{"formula": "TiV₂", "sg": "Fd-3m", "case": "neutral Va_Ti, supercell size: 24 atoms", "xc": "WC", "density of electronic states g(E) within roughly 0.4 eV on either side of the Fermi level [states/eV per atom]": 1.522}
{"formula": "petedunnite (CaZnSi2O6)", "sg": "C2/c", "case": "B substituting for Si, 1 in 8", "xc": "r2SCAN", "total spin moment ms of the cell [Bohr magnetons]": 1, "maximum atom-resolved spin moment [Bohr magnetons]": 0.482}
{"formula": "Ti8C5", "sg": "R-3m", "case": "Cl substituting for C (site 2 of 3), 20% Cl", "xc": "SCAN", "density of electronic states g(E) within roughly 0.4 eV on either side of the Fermi level [states/eV per atom]": 0.493}
{"formula": "Mg2SnGeN4", "sg": "Pc", "case": "neutral Ge vacancy, 32-atom cell", "xc": "PBEsol", "remark": "doubtful: the moment doesn't fit the electron count, so bands are partly filled on this k-mesh", "total spin moment ms of the cell [Bohr magnetons]": 2.851, "maximum atom-resolved spin moment [Bohr magnetons]": 0.517}
{"formula": "TiTa2Fe3", "sg": "P4/mmm", "case": "neutral Fe vacancy (14-fold site), 24-atom cell, from the pure elements", "xc": "OFR2", "remark": "doubtful: it includes the strain energy of another functional's geometry", "formation energy E_f [eV]": 1.9}
{"formula": "PbCd₂HgSe₄", "sg": "I-42m", "xc": "r2SCAN", "conduction-band effective mass [mₑ]": 0.98}
{"formula": "fcc Rh", "xc": "PBEsol", "V/N [Å3/atom]": 14, "lab value": "volume 13.75 Å³/atom (diffraction)"}
{"formula": "(11-20) delafossite ScAgO₂ surface", "case": "8.0 Å slab", "xc": "r2SCAN", "electron affinity (EA) [eV]": 2.4}
{"formula": "Fe₃Pd₁₃", "sg": "Amm2", "case": "Pt_Pd (site 3 of 7), 1 out of 26", "xc": "r2SCAN", "cell length a [Å]": 7.696, "lattice parameter b [Å]": 7.668, "cell length c [Å]": 7.902, "⟨dNN⟩ (dopant site, 12-fold coordination) [Å]": 2.758, "atomic volume change ΔΩ/Ω0 [%]": 0.077}
{"formula": "Ag2GeS3", "sg": "Cc", "xc": "HSE06", "calculated Eg^dir [eV]": 1.573, "lab value": "Ag2GeS3 (Cmc21): smallest direct gap 2.13 eV (powder, UV-vis diffuse reflectance)"}
{"formula": "Sn₄Si₄CGe₇", "sg": "Pm", "case": "neutral Va_Ge (site 2 of 7), 32-atom supercell, referenced to the pure elements", "xc": "r2SCAN", "formation energy E_f [eV]": 2.5}
{"formula": "Mg2Pd3As2", "sg": "C2/m", "case": "neutral Pd-on-Mg antisite, 28-atom cell, from the pure elements", "xc": "PBEsol", "formation energy E_f [eV]": 0.8}
{"formula": "Cs₂AgAuBr₆", "sg": "I4/mmm", "xc": "r2SCAN", "V/N [Å3/atom]": 34}
{"formula": "(11-20) MoNiCu surface", "sg": "P-6m2", "case": "4.1 Å slab", "xc": "PBEsol", "density of electronic states g(E) within roughly 0.2 eV on either side of the Fermi level [states/eV per atom]": 1.325}
{"formula": "Ti12AgZn3", "sg": "P4/mmm", "case": "Au substituting for Zn (site 2 of 2), 1 in 6", "xc": "PBEsol", "density of electronic states g(E) within roughly 0.4 eV on either side of the Fermi level [states/eV per atom]": 1.330}
{"formula": "MgZr₃Ti₂", "sg": "P4/mmm", "xc": "SevenNet-l3i5 (machine-learned potential)", "V/N [Å3/atom]": 21}